Benchmark for C12H14MnN4O14 (P-1)

Volume: calculated: rVV10 9.432 Å³/atom; r2SCAN+rVV10 9.19 Å³/atom; r2SCAN+U+rVV10 9.26 Å³/atom; BEEF-vdW 10.65 Å³/atom | experiment: 9.99 Å³/atom (297 K, diffraction)